Calculated properties

We ran PET-OMat-S (machine-learned potential) on trigonal Mo2WZrN4 in P-3m1, no. 164 and found that its volume is 11 Å³/atom.

When monoclinic KRbH4N2 in Pm, no. 6 (+1.5% uniaxial strain along [100]) is calculated with PET-OMAD-S (machine-learned potential), the total energy per atom referenced to zero strain is 0.225 meV/atom and the longitudinal stress in uniaxial tension (+) or compression (−) is 0.349 GPa.

We ran PET-OMat-S (machine-learned potential) on wurtzite boron phosphide (+0.5% biaxial strain in the (0001) plane) and found that its total energy per atom referenced to zero strain is 0.801 meV/atom and its average in-plane stress (tensile positive) is 2.169 GPa.

We ran PBEsol on rhombohedral W8TiHf3 in R3m, no. 160 (+0.8% uniaxial strain along [0001]) and found that its volume is 18 Å³/atom.

We ran optB86b-vdW on an atomically thin sheet of MoSe2 (molybdenum diselenide) (+2% uniaxial strain in its plane, at right angles to a shortest lattice vector) and found that its total energy per atom referenced to zero strain is 4.047 meV/atom and its uniaxial membrane stress (negative in compression) is 2.075 N/m.

When tetragonal zirconia is calculated with PW91, the calculated direct gap E_g,dir is 4.219 eV. In the lab, ZrO2 (tetragonal, P42/nmc) shows a smallest direct gap of 5.87 eV (film, nanostructure, 5 nm layers in Al2O3 nanolaminate, Al2O3 absorption subtracted, optical transmission and reflection).

We ran PBE+U on monoclinic Fe3Sr2O5 in P2/m, no. 10 and found that its volume is 14 Å³/atom.

We ran HSE06 on zircon-type ScPO4 in I41/amd (-0.75% uniaxial strain along [110]) and found that its calculated energy gap is 6.8 eV. Experimentally, unstrained ScPO4 (I41/amd) has a band gap of 7.2 eV.

We ran PET-MAD-S 1.6 (machine-learned potential) on monoclinic HfZrO4 (HZO) in Pc, no. 7 (+1% uniaxial strain along [001]) and found that its total energy per atom referenced to zero strain is 1.063 meV/atom and its longitudinal stress in uniaxial tension (+) or compression (−) is 2.966 GPa.

When tetragonal Pb2SeS in P4mm, no. 99 is calculated with rev-vdW-DF2, the formation energy per atom is -0.6 eV atom⁻¹.

We ran PBEsol on hexagonal VN (vanadium nitride) in P6_3/mmc, no. 194 (remark: without LO-TO splitting) and found that its highest phonon wavenumber at q = 0 (without LO–TO splitting) is 720 cm^-1.

We ran r²SCAN on triclinic Co4FeO5 in P-1, no. 2 and found that its largest single-site spin moment (m_max) is 3.580 Bohr magnetons.

We ran r²SCAN on NbWTi2O8 in Imm2 and found that its electronic density of states near the Fermi level (within about 0.4 eV) is 0.583 states/eV per atom.

When an atomically thin sheet of ZnCdCl4 (+2% biaxial strain in its plane) is calculated with PBE, the electron affinity (EA) is 4.0 eV.

When cubic Ba2Si (dibarium silicide) in Fm-3m, no. 225 (-1.5% biaxial strain in the (001) plane) is calculated with rSCAN (remark: doubtful: so small a gap may close between the k-points), the calculated energy gap is 0.0 eV.

When fcc copper is calculated with r²SCAN, the electronic density of states near the Fermi level (within about 0.2 eV) is 0.284 states/eV per atom, the mean carrier speed at the Fermi energy is 11.51 10⁵ m/s, the G_H is 57.16 GPa, the E_Hill is 153.4 GPa, the C11 is 198.9 GPa and the C12 is 142.7 GPa. As measured, it has a shear modulus of 48.3 GPa (fcc), a Young's modulus of 117 GPa (bulk material), a C11 of 169 GPa (fcc) and a C12 of 121.4 GPa (cubic, single crystal, 298 K).

When monoclinic CdSbS2Br in C2/m, no. 12 (+1.5% uniaxial strain along [100]) is calculated with PBEsol, the volume is 24 Å³/atom. As measured, unstrained CdSbS2Br (C2/m) has a volume of 24.56 Å³/atom (293 K, diffraction).

We ran GFN1-xTB (tight binding) on Ag3Cl2Br in Immm and found that its volume is 23 Å³/atom.

We ran PBE on orthorhombic In3PAsSb in Imm2, no. 44 (+1.5% biaxial strain in the (100) plane) and found that its unit cell dimension a is 4.389 Å, its length of lattice vector b is 4.498 Å, its lattice constant c is 19.03 Å, its density is 5.056 g cm⁻³, its nearest-neighbor distance averaged over all atoms is 2.695 Å and its shortest Sb–neighbor distance in the first coordination shell is 2.833 Å.

We ran PBEsol on orthorhombic Ta2CaSrO6 in Imm2, no. 44 (-3.6% biaxial strain in the (001) plane, other dimensions held) and found that its electronic density of states near the Fermi level (within about 0.2 eV) is 0.275 states/eV per atom, its total energy per atom referenced to zero strain is 44.41 meV/atom and its average in-plane stress (tensile positive) is -16.40 GPa.

When cubic Zn3As2 (zinc arsenide) in Ia-3, no. 206 (+2% biaxial strain in the (001) plane) is calculated with PBE, the total energy per atom referenced to zero strain is 3.504 meV/atom and the average in-plane stress (tensile positive) is 1.373 GPa.

We ran PBE on L10 FeCo in P4/mmm, no. 123 (at 7.5 GPa) and found that its density is 8.623 g cm⁻³, its nearest-neighbor distance averaged over all atoms is 2.430 Å and its minimum distance from Co to any other atom is 2.430 Å. In the lab, FeCo (phase not stated) at ambient pressure shows a density of 8.3 g/cm³ (Permendur, nominal 50% Co).

We ran PBEsol on Cs2Pb2Cl3Br3 in Pmmm and found that its hole effective mass (harmonic mean over directions) is 0.150 m_0.

We ran GW (G0W0@PBE) on orthorhombic ZrGe3O8 in C222, no. 21 and found that its calculated energy gap is 4.1 eV.